Calculations on ScY (space group R3̄m) with GGA-PBE yield a density of 3.926 g/cm³, a mean distance to the nearest neighbour of 3.402 Å, a lattice constant a of 3.440 Å, a lattice constant c of 16.57 Å and a mean distance from the Sc site to its 12 nearest neighbours of 3.421 Å.

With GGA-PBE, we obtain for SrTi₂ZrO₆ (space group P4/mmm) (at 8 GPa) a lattice constant a of 3.852 Å, a lattice constant c of 7.636 Å, a density of 5.432 g/cm³, a mean distance to the nearest neighbour of 2.058 Å, a shortest distance from Sr to its first shell of neighbours of 2.724 Å and a longest distance from Sr to its first shell of neighbours of 2.851 Å.

Calculations on a sheet of W₃S₄Se₂ with HSE yield a computed smallest direct gap of 2.253 eV.

Calculations on ZrMo3N4 (space group P-3m1) (at 6 GPa) with r²SCAN yield a density of states within about 0.2 eV of the Fermi level of 0.361 states/eV per atom.

Calculations on MgLu4Pd2Zn (space group R-3m) (+2.4% biaxial strain in the (0001) plane) with GGA-PBE yield a volume of 22.2 Å³ per atom.

With PET-OMAD-S (machine-learned potential), we obtain for TaW₃GeSi₇ (space group Cm) (+1.5% uniaxial strain along [010]) a volume of 13.9 Å³ per atom.

With TPSS, we obtain for fcc Ni a density of states within about 0.2 eV of the Fermi level of 1.556 states/eV per atom, a mean Fermi velocity of 2.951 10⁵ m/s, a spin polarisation near the Fermi level of -79.26 % and a largest spin moment on one atom of 0.651 μB. In the lab, it shows an ordered moment of 0.6 μB (for Ni, reduced to saturation at 0 K).

Calculations on NaCuO₂ (space group Cmcm) with r²SCAN yield a formation energy of -1.17 eV per atom.

With GLLB-SC, we obtain for MgCd₂ZnTe₄ (space group Pm) (at 3 GPa) a hole mass (harmonic mean over directions) of 0.290 m_e.

Calculations on LuNaSSe (space group I4₁md) (+0.5% uniaxial strain along [110]) with GGA-PBE yield a mean transverse strain of -0.147 %.

With GGA-PBEsol, we obtain for PNbS₄ (space group I4̄) a lattice constant a of 5.587 Å, a lattice constant c of 9.461 Å, a density of 2.835 g/cm³, a mean distance to the nearest neighbour of 2.165 Å, a shortest distance from P to its first shell of neighbours of 2.135 Å and a longest distance from P to its first shell of neighbours of 2.135 Å.

Calculations on rocksalt AgBr with r²SCAN yield a computed smallest direct gap of 3.182 eV. Measurements on AgBr (phase not stated) find a smallest direct gap of 4.44 eV (4.2 K, exciton peak plus binding energy, optical absorption).

Calculations on Al₃PAs₂ (space group P3m1) (-1.2% biaxial strain in the (0001) plane) with PBE+D3(BJ) yield a computed smallest direct gap of 2.289 eV.

With GGA-PBEsol, we obtain for SrZrO₂Te (space group P4/mmm) a formation energy of -2.25 eV per atom.

Calculations on Hf₂Zr₂NbN₅ (space group I4/mmm) (at 2.5 GPa) with GGA-PBE yield a computed band gap of 0.00 eV.

With GGA-PBEsol, we obtain for HgZn₃Te₄ (space group P3m1) (remark: doubtful: the gap is so narrow that the bands may be inverted) a hole mass (harmonic mean over directions) of 0.089 m_e.

Calculations on monoclinic GaAlO3 (space group C2/m) (+0.75% biaxial strain in the (001) plane) with PBE0@PBE yield a computed smallest direct gap of 5.933 eV. In the lab, GaAlO3 (alloy, R-3c) shows a band gap of 6.45 eV (film, XPS energy-loss onset).

With GGA-PBEsol, we obtain for B20 FeSi (-1% biaxial strain in the (111) plane) a lowest optical phonon at the zone centre (negative if imaginary) of 213.7 cm⁻¹.

With MACE-MPA-0 (machine-learned potential), we obtain for Au₃In₃Sb₂ (space group Pmm2) a bulk modulus of 52 GPa.

With GGA-PBEsol, we obtain for Hf₃Si₃N₈ (space group R3) a mean electron effective mass of 0.98 electron masses.

With r²SCAN, we obtain for A15 Ti₃Ir (-2.4% uniaxial strain along [111]) (remark: without LO-TO splitting) a highest zone-center phonon frequency of 328 cm⁻¹.

Calculations on LaRhSi₃ (space group I4mm) (+2.4% shear strain between [100] and [001]) with PET-MAD-S 1.6 (machine-learned potential) yield a lowest optical phonon at the zone centre (negative if imaginary) of 113.1 cm⁻¹.

Calculations on MoTiN₂ (space group R3m) with GGA-PBE yield a density of states within about 0.2 eV of the Fermi level of 0.549 states/eV per atom and a mean Fermi velocity of 2.379 10⁵ m/s.

Calculations on Li₄NbO₄ (space group I4/m) (+1% uniaxial strain along [100]) with MACE-MPA-0 (machine-learned potential) yield a volume of 11.0 Å³ per atom.